Calculated properties

1. Cd2HfGeO6 (space group No. 146): PET-MAD-S 1.6 (machine-learned potential) Hill-averaged shear modulus GH 55.07 GPa, VRH-averaged elastic modulus E 148.3 GPa, elastic modulus C11 301.2 GPa, elastic modulus C12 157.3 GPa, elastic modulus C13 98.74 GPa, elastic modulus C33 197.1 GPa
2. Ni2GeSi (space group P21): MACE-MPA-0 (machine-learned potential) Hill-averaged shear modulus GH 44.59 GPa, VRH-averaged elastic modulus E 122.2 GPa, Poisson's ratio (Voigt–Reuss–Hill average) 0.370, polycrystalline P-wave velocity 5.372 km s⁻¹, polycrystalline transverse sound velocity 2.441 km s⁻¹, θD from elastic constants 356.9 K
3. Ba2AlNbO6 (space group P4/mmm): MACE-MPA-0 (machine-learned potential) Hill-averaged shear modulus GH 92.08 GPa, VRH-averaged elastic modulus E 227.7 GPa, elastic modulus C11 272.4 GPa, elastic modulus C12 93.01 GPa, elastic modulus C13 96.51 GPa, elastic modulus C33 193.7 GPa
4. OsFe2Pt (space group No. 123): SevenNet-l3i5 (machine-learned potential) (remark: doubtful: it relaxed to a cell whose proportions differ from the given one's by over 8%) Hill-averaged shear modulus GH 36.14 GPa, VRH-averaged elastic modulus E 103.6 GPa, highest Gamma-point phonon wavenumber of the calculated cell 278.0 cm-1, Poisson's ratio (Voigt–Reuss–Hill average) 0.433, polycrystalline P-wave velocity 4.477 km s⁻¹, polycrystalline transverse sound velocity 1.534 km s⁻¹
5. Si6CSn5 (space group No. 8): PET-OMat-S (machine-learned potential) Hill-averaged shear modulus GH 8.40 GPa, VRH-averaged elastic modulus E 23.46 GPa
6. A15 Nb3Ge: PET-OMat-S (machine-learned potential) Hill-averaged shear modulus GH 62.75 GPa, VRH-averaged elastic modulus E 166.6 GPa, elastic modulus C11 256.0 GPa, elastic modulus C12 113.1 GPa, elastic modulus C44 57.56 GPa, Poisson's ratio (Voigt–Reuss–Hill average) 0.327
7. ordered Hf0.5Ti0.5Cl4 (space group No. 3): PET-MAD-S 1.6+D3(BJ) (machine-learned potential) Hill-averaged shear modulus GH 8.18 GPa, VRH-averaged elastic modulus E 20.35 GPa
8. Th2SbO2I (space group P4mm): PBEsol Hill-averaged shear modulus GH 54.71 GPa, VRH-averaged elastic modulus E 132.8 GPa, elastic modulus C11 156.9 GPa, elastic modulus C12 60.59 GPa, elastic modulus C13 51.18 GPa, elastic modulus C33 88.08 GPa
9. Zr4CoIr3Sb4 (space group P-43m): PBEsol Hill-averaged shear modulus GH 76.66 GPa, VRH-averaged elastic modulus E 198.4 GPa, elastic modulus C11 262.9 GPa, elastic modulus C12 109.1 GPa, elastic modulus C44 76.50 GPa
10. CsBa2PI2 (space group No. 187): LDA Hill-averaged shear modulus GH 12.20 GPa, VRH-averaged elastic modulus E 31.60 GPa, elastic modulus C11 37.02 GPa, elastic modulus C12 20.44 GPa, elastic modulus C13 16.93 GPa
11. CoRhIr2Cu2 (space group Pmm2): PET-OMat-S (machine-learned potential) Hill-averaged shear modulus GH 90.07 GPa, VRH-averaged elastic modulus E 235.0 GPa, Poisson's ratio (Voigt–Reuss–Hill average) 0.305, polycrystalline P-wave velocity 4.744 km s⁻¹, polycrystalline transverse sound velocity 2.514 km s⁻¹, θD from elastic constants 355.1 K
12. HfNiGe (space group P4/nmm): MACE-MPA-0 (machine-learned potential) Hill-averaged shear modulus GH 68.80 GPa, VRH-averaged elastic modulus E 178.8 GPa, elastic modulus C11 220.5 GPa, elastic modulus C12 88.54 GPa, elastic modulus C13 125.2 GPa, elastic modulus C33 223.8 GPa
13. trigonal Te (space group P3221): MACE-MPA-0 (machine-learned potential) (remark: doubtful: it relaxed to a cell whose proportions differ from the given one's by over 8%) Hill-averaged shear modulus GH 10.02 GPa, VRH-averaged elastic modulus E 27.84 GPa, elastic modulus C11 73.74 GPa, elastic modulus C12 25.80 GPa, elastic modulus C44 5.08 GPa, Poisson's ratio (Voigt–Reuss–Hill average) 0.389; vs measured: shear modulus = 15.5 GPa (trigonal, polycrystal, 293 K), Young's modulus = 41 GPa, C11 = 32.7 GPa (trigonal, single crystal), C12 = 9 GPa (single crystal, 293 K, ultrasonic), C44 = 31.3 GPa (single crystal, 295 K, sound velocity), Poisson's ratio = 0.33 (hexagonal)
14. AuAlSe2 (space group No. 156): MACE-MPA-0 (machine-learned potential) Hill-averaged shear modulus GH 7.34 GPa, VRH-averaged elastic modulus E 20.95 GPa, elastic modulus C11 51.25 GPa, elastic modulus C12 37.01 GPa, elastic modulus C13 47.96 GPa, elastic modulus C33 91.03 GPa
15. ordered Cd0.5Hg0.5S (space group No. 115), in the CdHgSe2 lattice: PBE (remark: doubtful) Hill-averaged shear modulus GH 15.50 GPa, VRH-averaged elastic modulus E 38.71 GPa, elastic modulus C11 50.22 GPa, elastic modulus C12 8.54 GPa, elastic modulus C13 18.51 GPa, elastic modulus C33 39.63 GPa
16. cubic SrTiO3 (space group Pm-3m): RPBE Hill-averaged shear modulus GH 103.1 GPa, VRH-averaged elastic modulus E 251.8 GPa, elastic modulus C11 282.4 GPa, elastic modulus C12 85.02 GPa, elastic modulus C44 106.1 GPa; vs measured: shear modulus = 116.78 GPa (perovskite, 298 K, Hill average of single-crystal elastic constants, ultrasonic pulse), Young's modulus = 267 GPa, C11 = 311.6 GPa (cubic perovskite, single crystal, 295 K, resonant ultrasound spectroscopy), C12 = 102.5 GPa (cubic, single crystal), C44 = 123.6 GPa (cubic, single crystal)
17. TaTiIr2 (space group No. 123): MACE-MPA-0 (machine-learned potential) Hill-averaged shear modulus GH 93.21 GPa, VRH-averaged elastic modulus E 250.5 GPa, elastic modulus C11 409.8 GPa, elastic modulus C12 171.5 GPa, elastic modulus C13 206.0 GPa, elastic modulus C33 423.2 GPa
18. 2H-Si0.5Ge0.5: Tersoff (force field) Hill-averaged shear modulus GH 56.95 GPa, VRH-averaged elastic modulus E 140.0 GPa, ΔE relative to Pmm2 1.53 meV atom⁻¹
19. CsRbMnH6 (space group F-43m): PET-OMat-S+D3(BJ) (machine-learned potential) Hill-averaged shear modulus GH 5.52 GPa, VRH-averaged elastic modulus E 14.68 GPa, elastic modulus C11 21.89 GPa, elastic modulus C12 10.62 GPa, elastic modulus C44 5.44 GPa
20. Li2NbOsO6 (space group R3): SevenNet-0 (machine-learned potential) Hill-averaged shear modulus GH 64.73 GPa, VRH-averaged elastic modulus E 163.5 GPa, elastic modulus C11 187.4 GPa, elastic modulus C12 55.38 GPa, elastic modulus C13 88.73 GPa, elastic modulus C33 202.3 GPa
21. Zn2PCl (space group No. 156): PET-OMAD-S+D3(BJ) (machine-learned potential) Hill-averaged shear modulus GH 17.12 GPa, VRH-averaged elastic modulus E 45.65 GPa, elastic modulus C11 106.8 GPa, elastic modulus C12 59.03 GPa, elastic modulus C13 15.47 GPa, elastic modulus C33 57.26 GPa
22. GaBP2 (space group No. 160): PBEsol Hill-averaged shear modulus GH 80.40 GPa, VRH-averaged elastic modulus E 194.4 GPa, elastic modulus C11 211.7 GPa, elastic modulus C12 51.49 GPa, elastic modulus C13 50.57 GPa
23. Mg4GeSiO8 (space group No. 216): rigid-ion Morse (force field) Hill-averaged shear modulus GH 89.30 GPa, VRH-averaged elastic modulus E 228.8 GPa, elastic modulus C11 272.2 GPa, elastic modulus C12 125.4 GPa, elastic modulus C44 101.8 GPa, Poisson's ratio (Voigt–Reuss–Hill average) 0.281
24. FePtPd6 (space group Cmcm): EAM (force field) Hill-averaged shear modulus GH 60.07 GPa, VRH-averaged elastic modulus E 163.6 GPa, Poisson's ratio (Voigt–Reuss–Hill average) 0.362, polycrystalline P-wave velocity 4.633 km s⁻¹, polycrystalline transverse sound velocity 2.156 km s⁻¹, θD from elastic constants 297.9 K
25. ordered Sn0.125Si0.875 (space group No. 215), in the Si7Ge lattice: PET-OMat-S (machine-learned potential) Hill-averaged shear modulus GH 49.69 GPa, VRH-averaged elastic modulus E 127.8 GPa, elastic modulus C11 147.0 GPa, elastic modulus C12 75.26 GPa, elastic modulus C44 61.81 GPa, Poisson's ratio (Voigt–Reuss–Hill average) 0.285
26. MnVAsP (space group No. 156): SevenNet-l3i5 (machine-learned potential) Hill-averaged shear modulus GH 53.27 GPa, VRH-averaged elastic modulus E 143.4 GPa, elastic modulus C11 181.8 GPa, elastic modulus C12 112.7 GPa, elastic modulus C13 160.8 GPa, elastic modulus C33 264.1 GPa
27. cubic perovskite PbSnO3: PBE Hill-averaged shear modulus GH 79.70 GPa, VRH-averaged elastic modulus E 202.2 GPa, elastic modulus C11 260.1 GPa, elastic modulus C12 88.37 GPa, elastic modulus C44 75.84 GPa
28. Fe3Pt4Ni5 (space group No. 38): PET-OMat-S (machine-learned potential) Hill-averaged shear modulus GH 87.73 GPa, VRH-averaged elastic modulus E 219.9 GPa
29. simple cubic Bi (space group Pm-3m): PET-MAD-S 1.6 (machine-learned potential) Hill-averaged shear modulus GH 23.25 GPa, VRH-averaged elastic modulus E 59.81 GPa, elastic modulus C11 119.5 GPa, elastic modulus C12 10.27 GPa, elastic modulus C44 12.00 GPa; vs measured: Bi (R-3m): shear modulus = 12.2 GPa (polycrystal, cast block, average over directions, torsion), Young's modulus = 31.7 GPa (in tension)
30. ZrC (space group No. 225), in the NbC lattice: PET-OMat-S (machine-learned potential) Hill-averaged shear modulus GH 226.4 GPa, VRH-averaged elastic modulus E 563.5 GPa, elastic modulus C11 781.8 GPa, elastic modulus C12 159.8 GPa, elastic modulus C44 182.7 GPa, Poisson's ratio (Voigt–Reuss–Hill average) 0.244; vs measured: unstrained ZrC (B1, Fm-3m): Young's modulus = 400 GPa; unstrained ZrC (face-centred cubic, Fm-3m): shear modulus = 173 GPa, Poisson's ratio = 0.2
31. Si3Ge8C (space group Pm): PET-OMat-S (machine-learned potential) Hill-averaged shear modulus GH 48.37 GPa, VRH-averaged elastic modulus E 118.6 GPa, Poisson's ratio (Voigt–Reuss–Hill average) 0.226, Vickers hardness HV from an empirical formula 7.304 GPa, polycrystalline P-wave velocity 5.472 km s⁻¹, polycrystalline transverse sound velocity 3.254 km s⁻¹
32. rock-salt LaN (space group Fm-3m): PBE+D4 Hill-averaged shear modulus GH 74.03 GPa, VRH-averaged elastic modulus E 186.0 GPa, elastic modulus C11 224.8 GPa, elastic modulus C12 78.50 GPa, elastic modulus C44 74.61 GPa